crystal  space group  system  theory  remark  result  experimental value
FeB-type titanium monoboride  -  -1.6% biaxial strain in the (001) plane  PBEsol  -  V/N 10.1 Å3/atom  unstrained TiB (Pnma): volume 10.67 Å³/atom (diffraction)
RbCdF$_{3}$ (rubidium trifluorocadmate)  Pm$\bar{3}$m  -  PBE  doubtful  hole conductivity effective mass (directional harmonic mean) 0.887 mₑ  -
CsCl-type PdCu  -  -  MACE-MPA-0 (machine-learned potential)  -  polycrystalline shear modulus in the Voigt-Reuss-Hill approximation 44.55 GPa; VRH Young's modulus 121.2 GPa; C11 160.8 GPa; C12 135.3 GPa; C44 95.64 GPa; Poisson's ratio (Voigt–Reuss–Hill average) 0.360  -
RuRhNi$_{2}$Al$_{4}$  R$\bar{3}$m  -  PBE  -  volumetric mass density 6.913 g/cm³; average nearest-neighbour interatomic distance 2.547 Å; unit-cell parameter a 4.177 Å; unit-cell edge length c 20.47 Å; mean distance between the rhodium site and the 8 closest atoms 2.565 Å  -